Task: estimate the r2SCAN result for the neutral selenium vacancy (V_Se) (next to 1 Cu, 2 Sc and 1 Zr) in ScCuZrSe4 [Imma, no. 74] (supercell of 28 atoms).
Answer: average nearest-neighbor outward relaxation at the defect site 0.428 Å and maximum host-atom displacement 0.747 Å

Q: What does HISS+SOC give for CaZr2TeO8 [Cmmm]?
A: The calculated widest gap in the density of states around E_F is 5.173 eV and the calculated HOMO-LUMO energy gap ΔE_HL is 5.173 eV.

Q: What does PBEsol give for ordered SnSi1.5Ge1.5C (100) [I-4m2, no. 119] (7.5-Å-thick slab)?
A: The average nearest-neighbor distance is 2.229 Å, the geometric slab thickness excluding atomic radii is 8.832 Å and the minimum interatomic distance is 1.856 Å.

Q: What does r2SCAN give for Zr3Ta2C5 [C2/m, no. 12]?
A: The mean density of states in a window of roughly ±0.2 eV centred on E_F is 0.230 states/eV per atom.

Task: estimate the PBEsol result for a substitutional cadmium impurity at the indium site (Cd_In) (site 2 of 2) in ordered Sc0.25In0.5Ga0.25N [R3m, no. 160] (1/8 substitution).
Answer: calculated widest gap in the density of states around E_F 1.112 eV and calculated HOMO-LUMO energy gap ΔE_HL 0.000 eV

Q: What does PBEsol give for a substitutional germanium impurity at the silicon site (Ge_Si) (site 1 of 2) in CaLaAgSi3 [Fmmm, no. 69] (1/12 substitution)?
A: The substitution energy E_sub is 0.02 eV.

Task: estimate the PBEsol+D3 result for Ca2PbBr6 (10-11) [P-31m, no. 162] (9.0-Å-thick slab) (remark: doubtful: it includes the strain energy of another functional's geometry).
Answer: surface energy 0.27 J/m2

Task: estimate the r²SCAN+rVV10 result for K2AuIBr4 [C2/m, no. 12] (remark: doubtful).
Answer: m_h* (harmonic average over directions) 0.259 m0

Task: estimate the HSE06 result for a substitutional phosphorus impurity at the titanium site (P_Ti) in spinel TiS2 (1/16 substitution) (remark: doubtful: it includes the strain energy of another functional's geometry).
Answer: substitution energy E_sub 4.59 eV

Task: estimate the r²SCAN+D3(BJ) result for ordered PdSe1.75S0.25 [P3m1, no. 156].
Answer: ρ 7.199 g/cm3, average nearest-neighbor distance 2.478 Å, lattice parameter a 7.448 Å, unit cell dimension c 4.853 Å, mean interatomic distance between selenium and its 3 nearest neighbouring atoms 2.520 Å and mean interatomic distance between sulfur and its 3 nearest neighbouring atoms 2.413 Å

Q: What does r2SCAN give for Zr2PdNi3In2 [P-4m2]?
A: The lattice parameter a is 4.486 Å and the unit cell dimension c is 6.380 Å.

Task: estimate the BEEF-vdW result for a substitutional tantalum impurity at the niobium site (Ta_Nb) (site 2 of 3) in Nb3WSeTe7 [Cm, no. 8] (1/9 substitution).
Answer: mean density of states in a window of roughly ±0.4 eV centred on E_F 0.645 states/eV per atom

Task: estimate the PBEsol result for RuWO5 (100) [Pmma, no. 51] (3.8-Å-thick slab).
Answer: surface energy 0.70 J/m2

Task: estimate the HSE06 result for CsCaHF2 [P4/mmm].
Answer: calculated widest gap in the density of states around E_F 5.576 eV and calculated HOMO-LUMO energy gap ΔE_HL 5.576 eV

Task: estimate the vdW-DF2 result for Ba2CoReO6 [Fm-3m, no. 225] (remark: not the ground state).
Answer: largest on-site spin moment 2.185 Bohr magnetons

Q: What does HISS give for Ga2AlN2As [Imm2, no. 44]?
A: The mean density of states in a window of roughly ±0.4 eV centred on E_F is 0.028 states/eV per atom.

Q: What does MACE-MPA-0 (machine-learned potential) give for Cs2IrCl4IBr [I4mm, no. 107]?
A: The cell volume per atom is 36.2 Å³/atom.

Q: What does PBEsol give for P substituting for Se (4-fold site) in CaY2Se4 [Imma] (1 in 32)?
A: The net spin magnetic moment per cell is 1 Bohr magnetons and the largest on-site spin moment is 0.442 Bohr magnetons.

Task: estimate the PBEsol result for the neutral zinc vacancy (V_Zn) (site 4 of 5) in ordered Cd0.125Zn0.875Se0.25Te0.75 [Pmm2, no. 25] (32-atom supercell, elemental reference states).
Answer: formation energy E_f 2.35 eV

Q: What does r2SCAN give for a (100) film of RuRh4Pt4 (about 8 Å thick (on the ordered crystal's own axes))?
A: The E_vac − E_F is 4.78 eV.

Task: estimate the HSE06 result for a substitutional beryllium impurity at the chromium site (Be_Cr) (12-fold site) in Cr23C6 [Fm-3m, no. 225] (1/23 substitution).
Answer: substitution energy E_sub -2.58 eV

Q: What does r²SCAN-L give for Ge substituting for Al (next to 6 Al, 4 Cu and 4 Rh) in RhCu2Al3 [P4/mmm] (1 in 12)?
A: The mean density of states in a window of roughly ±0.4 eV centred on E_F is 0.344 states/eV per atom.

Q: What does r2SCAN give for L12 Au3Cu (311) (7.2-Å-thick slab)?
A: The mean density of states in a window of roughly ±0.2 eV centred on E_F is 0.271 states/eV per atom.

Q: What does HSE06 give for BeTl2SiTe4 (100) [I-42m, no. 121] (8.3-Å-thick slab)?
A: The surface energy is 0.13 J/m2.

Q: What does HSE06+D3(BJ) give for ZrS2I2 [C2/m, no. 12]?
A: The calculated widest gap in the density of states around E_F is 2.199 eV and the calculated HOMO-LUMO energy gap ΔE_HL is 2.199 eV.

Task: estimate the r2SCAN result for Mo substituting for Co in Co3Si [P63/mmc] (1 in 18).
Answer: substitution energy E_sub 0.41 eV

Q: What does SCAN give for a substitutional zirconium impurity at the titanium site (Zr_Ti) (site 1 of 2) in TiAl3 [I4/mmm, no. 139] (doped with 25% zirconium)?
A: The mean density of states in a window of roughly ±0.4 eV centred on E_F is 0.359 states/eV per atom.

Experiment gives ScNiSn (Pnma) a volume of 18.03 Å³/atom (diffraction).
Q: What does MACE-MPA-0 (machine-learned potential) give for ScNiSn [Pnma, no. 62]?
A: The cell volume per atom is 18.4 Å³/atom.

Q: What does MS-PBEl give for VNi6In [P4/mmm, no. 123] (remark: doubtful: the average over energy may be far from the value at the Fermi level itself, and can even change the other way)?
A: The mean density of states in a window of roughly ±0.4 eV centred on E_F is 0.673 states/eV per atom.

Task: estimate the PBEsol result for a substitutional ruthenium impurity at the cobalt site (Ru_Co) (next to 6 Co, 2 Ir and 4 W) in WIrCo2 [Ama2, no. 40] (1/16 substitution).
Answer: mean density of states in a window of roughly ±0.4 eV centred on E_F 0.762 states/eV per atom, DOS spin polarization near E_F 0.18 %, net spin magnetic moment per cell 4.66 Bohr magnetons and largest on-site spin moment 0.617 Bohr magnetons

Q: What does WC give for WRu5Si4 [P4/mmm, no. 123] (remark: doubtful)?
A: The mean density of states in a window of roughly ±0.4 eV centred on E_F is 0.296 states/eV per atom.

Task: estimate the v2-sregTM result for Cr3CN (110) [Cmcm, no. 63] (10.5-Å-thick slab).
Answer: mean density of states in a window of roughly ±0.2 eV centred on E_F 0.905 states/eV per atom